Compound, Symmetry, Case, lab value, Theory, Remark, Result
Al1 Ga1 O3, Cm, -, "Al1 Ga1 O3 (alloy, R-3c): band gap = 6.45 eV (film, XPS energy-loss onset)", PBEsol+D3(BJ), -, calculated minimum direct energy gap 3.189 eV
Pt3 S1 Se5, P3m1, (0001) in-plane biaxial strain of +3%, -, PBE+D3(BJ), -, strain perpendicular to the (0001) plane -3.918 %
hafnium titanate, I4̄m2, (110) in-plane biaxial strain of +1.5%, -, HSE06, -, calculated minimum direct energy gap 4.000 eV
rutile GeO2, P42/mnm, "+1.6% uniaxial strain along [100], other dimensions held", "unstrained GeO2 (rutile-type, P42/mnm): highest zone-centre phonon = 873 cm⁻¹ (300 K, micro-Raman spectroscopy)", PBEsol, without LO-TO splitting, highest-frequency Γ mode without LO–TO splitting 806 cm^-1
chalcopyrite magnesium silicon nitride, -, pressurized to 2.5 GPa, "MgSiN2 (Pna21): smallest direct gap = 6.35 eV (film, optical transmittance)", PBE, -, calculated minimum direct energy gap 3.697 eV
Fe2 Ni3 Pt3, P4̄m2, -, -, EAM (force field), -, C44 85.77 GPa; Poisson's ratio (Hill) 0.375; longitudinal acoustic velocity (polycrystalline average) 4.226 km s⁻¹; S-wave velocity of the polycrystalline material 1.888 km s⁻¹; θ_D from the mean sound velocity 275.6 K
Pt2Al9, P21/c, +2.25% biaxial strain in the (001) plane, -, PBEsol, -, lattice constant a 6.526 angstrom; unit cell dimension b 6.507 angstrom; lattice parameter c 8.700 angstrom; ρ_calc 5.719 g/cm^3; average nearest-neighbor distance 2.576 angstrom; shortest Al–X distance (X in the first shell) 2.531 angstrom
Mo1 O12 Se3, P4, -, -, PBEsol, -, mean atomic volume 13.5 Å³/atom